Computed values

monoclinic TiWGe2Si2(100) slab (space group No. 5), 8.3-Å-thick slab by r²SCAN => density of states within about 0.2 eV of the Fermi energy 0.502 states/eV per atom
tetragonal KCu4S3 (space group No. 123), neutral interstitial hydrogen, 32-site supercell, all Δμ = 0 relative to the elemental phases by LAK (remark: doubtful: it includes the strain energy of another functional's geometry) => defect formation energy 0.7 eV
rhombohedral ordered Rb0.5K0.5Cl(11-20) slab (space group No. 166), 4.5-Å-thick slab by PBE+D3(BJ) => valence band maximum below the vacuum level 6.0 eV
tetragonal ordered Ba0.5Sr0.5O(110) slab (space group No. 123), 13.6-Å-thick slab by optB88-vdW => valence band maximum below the vacuum level 3.4 eV
HfZrN2 (space group P4/mmm), (110) surface, 4.6 Å film by LDA (VWN) => density of states within about 0.2 eV of the Fermi energy 0.511 states/eV per atom
γ-TiCu(110) slab, 8.8-Å-thick slab by GGA-PBE => work function Φ 4.3 eV
hcp Pb (space group P63/mmc) by GGA-PBE => average volume per atom 32 Å³ per atom; vs measured: volume 29.31 Å³/atom (diffraction)
tetragonal AuAgSb (space group No. 129), zinc-for-silver substitution, 1 of 8 replaced by GGA-PBEsol => density of states within about 0.4 eV of the Fermi energy 0.299 states/eV per atom
tetragonal ordered Hf0.5Ti0.5O2 (space group No. 88) by GGA-PBEsol => density 7.705 g cm⁻³, avg. NN distance rNN 1.893 angstrom, lattice parameter along the a axis 4.924 angstrom, lattice parameter c 10.32 angstrom, average distance between Ti and its 4 nearest neighbours 1.847 angstrom; vs measured: Hf0.5Ti0.5O2 (Pbcn): density 7.21 g/cm³
tetragonal indium monobismuthide(001) slab (space group No. 129), 9.8-Å-thick slab by LDA (remark: doubtful) => density of states within about 0.2 eV of the Fermi energy 0.332 states/eV per atom
Ni3S2 (space group R32), (0001) surface, 4.8 Å film by GGA-PBE => density of states within about 0.2 eV of the Fermi energy 1.277 states/eV per atom
monoclinic Sc2Ti2O7 (space group No. 12), magnesium-for-scandium substitution, with 16.7% magnesium by GGA-PBEsol => total magnetization of the cell 0.999 Bohr magnetons, maximum site-projected spin moment 0.079 Bohr magnetons
tetragonal dihafnium silicide (space group No. 140), neutral interstitial hydrogen, supercell of 24 atoms, under silicon-rich conditions by MACE-MPA-0 (machine-learned potential) => defect formation energy -0.7 eV
NaZnSb (space group P4/nmm), Au substituting for Zn, 1 in 8 by LDA => density of states within about 0.4 eV of the Fermi energy 0.176 states/eV per atom
ZrSnSe4 (space group P2/m), sheet, 2 layers by PBE+D3(BJ) => work function Φ 5.8 eV
BaSrGa3Al (space group P3m1), La substituting for Sr, 1 in 4 by vdW-DF (remark: doubtful: it includes the strain energy of another functional's geometry) => substitutional energy 0.0 eV